Computed values

We ran MACE-MPA-0 (machine-learned potential) on BeCo2O3 (Imm2) (remark: not the ground state) and found that its cell volume per atom is 10 Å^3/atom.

We ran GFN1-xTB (tight binding) on PbSi4C7 (P-6) and found that its cell volume per atom is 15 Å^3/atom.

We ran optB88-vdW on SrCd2Sb2 (P-3m1) and found that its cell volume per atom is 32 Å^3/atom. As measured, SrCd2Sb2 (P-3m1) has a volume of 30.04 Å³/atom (diffraction).

When Pd3Nb2Te8 (Pbam) is calculated with r²SCAN, the cell volume per atom is 28 Å^3/atom.

When Ba2CuTe3 (P-6) is calculated with GGA-PBE, the cell volume per atom is 50 Å^3/atom.

When La3Si2F (P-4m2) is calculated with GGA-PBEsol, the cell volume per atom is 26 Å^3/atom.

When PtSeS (P3m1) (+1.5% isotropic strain within the (0001) plane) is calculated with r2SCAN+D3(BJ), the cell volume per atom is 20 Å^3/atom.

When Al6N5As (Cm) is calculated with r²SCAN, the cell volume per atom is 12 Å^3/atom.